[r2SCAN+rVV10] SnSiO₄ (C2), at 4 GPa (remark: doubtful): harmonic average of the effective mass of holes over crystal directions = 5.992 m0
[LDA] HgS (mercuric sulfide) (P3₁21): DOS near EF (about ±0.2 eV) = 0.365 states/eV per atom
[r2SCAN] Si₁₁C (Pm), (001) biaxial strain, ε = -0.5%: DOS near EF (about ±0.4 eV) = 0.045 states/eV per atom, energy relative to the unstrained structure = 0.740 meV/atom, ⟨σ∥⟩ (tension positive) = -1.260 GPa
[PET-OMat-S (machine-learned potential)] Al₆Cu₂Ru (P3̄m1): volume = 16 Å^3/atom
[PBEsol] full-Heusler CrCo₂Si: DOS near EF (about ±0.2 eV) = 0.569 states/eV per atom, mean carrier speed at the Fermi energy = 1.894 10⁵ m/s, electron spin polarization in an energy window around EF = 98.79 %, largest atomic spin magnetic moment = 1.966 μ_B
[LDA] HfTi2VO8 (Cmmm), -0.8% biaxial strain in the (010) plane: largest atomic spin magnetic moment = 0.795 μ_B, energy relative to the unstrained structure = 3.020 meV/atom, ⟨σ∥⟩ (tension positive) = -5.506 GPa
[HSE03] CuVCl₂F (P2/m): net magnetization = 0.0 μB per atom
[PBE] L21 InAu₂Lu: DOS near EF (about ±0.2 eV) = 0.416 states/eV per atom, mean carrier speed at the Fermi energy = 9.019 10⁵ m/s
[CHGNet 0.3.0 (machine-learned potential)] MnBaSb₂ (I4/mmm), (100) biaxial strain, ε = -1.2%: volume = 30 Å^3/atom; vs observed: unstrained MnBaSb2 (I4/mmm): volume 31.22 Å³/atom (diffraction)
[LDA] FeSbTe4 (P2/m), +5.4% shear strain between [010] and [001]: DOS near EF (about ±0.2 eV) = 0.632 states/eV per atom
[PET-OMat-S+D3(BJ) (machine-learned potential)] AlAsO₄ (aluminium arsenate) (I4̄): volume = 16 Å^3/atom; vs observed: AlAsO4 (P3121): volume 13.63 Å³/atom (293 K, diffraction)
[PBE0@PBE] AsTaO4 (Pmn21), on the lattice of SbTaO4: calculated min. direct gap = 4.353 eV
[PET-MAD-S 1.6 (machine-learned potential)] BAl₂P₂As (Imm2): wavenumber of the lowest-lying optical phonon at the Brillouin zone centre (negative if imaginary) = 124.3 cm-1
[MACE-MPA-0 (machine-learned potential)] Co₂IrTi (P4/mmm): Hill-averaged shear modulus GH = 100.2 GPa, Hill-averaged Young's modulus = 258.9 GPa, C11 = 343.4 GPa, C12 = 193.4 GPa, C13 = 166.3 GPa, C33 = 213.1 GPa
[PBEsol] La₂GeBr₂, isolated sheet: EA = 4.3 eV
[LDA] ZrHfN2 (R-3m): volume = 11 Å^3/atom
[B3LYP] H₂NiO₂ (P3̄m1), at 0.5 GPa: calculated electronic band gap = 4.6 eV; vs observed: H2NiO2 (P-3m1): optical gap 3.7 eV (approximate, p-type, discharged electrode material, optical absorption)
[PBE] Ga₄Pd₇Fe₃ (R3): E_f = -0.3 eV atom⁻¹
[AM05] AlScN₂ (P3m1): ⟨ε∞⟩ = 5.915, orientationally averaged refractive index in the long-wavelength limit = 2.432, birefringence (ne − no) = -0.004
[r2SCAN] Mg5ZnS6 (P4/mmm): E_f = -1.5 eV atom⁻¹
[PBEsol] AgCuSe (P4/nmm), +1.5% uniaxial strain along [110], other dimensions held (remark: doubtful): DOS near EF (about ±0.2 eV) = 0.099 states/eV per atom
[HSEsol] AgSbF₂Br₂ (Pmn2₁): calculated electronic band gap = 3.0 eV
[rev-vdW-DF2] AlGa₂BN₄ (P6̄m2): volume = 14 Å^3/atom
[LDA] ZrHf₅N₆ (P2/m), +0.5% [010] uniaxial strain: DOS near EF (about ±0.4 eV) = 0.294 states/eV per atom